Computed values

r²SCAN run on CsCl-type ZnZr finished: atomic volume = 18.4 Å³ per atom; vs expt.: volume = 18.56 Å³/atom (diffraction)
r2SCAN+U run on CrYCaO4 (Aem2, no. 39) finished: calculated energy gap = 3.14 eV